Within MACE-MPA-0 (machine-learned potential), Sr3HfGeO7 (I4mm) is found to have a V/N of 13.9 Å³/atom.

Within vdW-DF2, Ag2O (R-3m) (biaxial ε∥ = +1.2%, (0001) plane) is found to have a V/N of 16.9 Å³/atom. When unstrained Ag2O (Pn-3m) is measured, the volume is 17.50 Å³/atom (diffraction).

TaNbCo4 (P-3m1) was studied in PBEsol, where its V/N equals 12.2 Å³/atom.

Within PBEsol, Hf4Ru2NiGa (R-3m) is found to have a V/N of 16.8 Å³/atom.

Within HSE06, ZrTa3Pt2Ge4 (Cm) ([001] axis strained uniaxially by +0.5%) is found to have a V/N of 16.7 Å³/atom.

Ir4Fe (C2/m) (8 GPa) was studied in PBEsol, where its V/N equals 13.2 Å³/atom.

ferroelectric LiTaO3 ([1-100] axis strained uniaxially by +2%) was studied in HSE06, where its V/N equals 10.6 Å³/atom. In the lab, unstrained LiTaO3 (R3c) shows a volume of 10.56 Å³/atom (diffraction).

Sc2Pd3Ag (P4mm) (biaxial ε∥ = -2%, (001) plane) was studied in PBEsol, where its V/N equals 16.5 Å³/atom.

Within MACE-MPA-0 (machine-learned potential), In3Ga2As3Sb2 (Imm2) ([010] axis strained uniaxially by -1.5%) is found to have a V/N of 29.5 Å³/atom.

Within PBEsol, FePd4Ni4 (C2/m) (biaxial ε∥ = -2%, (100) plane) is found to have a V/N of 12.2 Å³/atom.

C26H12F2N2O4 (P21/c) (0.5 GPa) was studied in r2SCAN+D3(BJ), where its V/N equals 9.7 Å³/atom. Experimentally, C26H12F2N2O4 (P21/c) at ambient pressure has a volume of 10.64 Å³/atom (295 K, diffraction).

Pd5ZnBi (P4/mmm) (biaxial ε∥ = +3%, (001) plane) was studied in PBEsol, where its V/N equals 16.9 Å³/atom.

CdSn4Se5 (I4/m) (at 3 GPa) was studied in N12, where its V/N equals 24.7 Å³/atom.

Within r2SCAN, ZnAl4As4Se (R3m) is found to have a V/N of 22.9 Å³/atom.

Within r2SCAN, Al2Ga2BP5 (R3m) (R3m order with 29% unlike pairs) is found to have a V/N of 18.7 Å³/atom.

SnGeSeTe (R3m) (biaxial ε∥ = +1%, (10-10) plane) was studied in PBEsol, where its V/N equals 26.7 Å³/atom.